Compound	Space group	Theory	Calculated energy gap [eV]	experiment
tetragonal WTeBr4	No. 79	r2SCAN+rVV10	1.17	-
SnSeS	P21/m	DFT-HSE06	1.45	SnSeS (alloy, P-3m1): band gap = 1.59 eV (nanostructure, diffuse reflectance)
ThCuPO	P4/nmm	DFT-HSE06	0.00	-
ZrNb2ON4	Cmcm	DFT-r2SCAN	1.54	-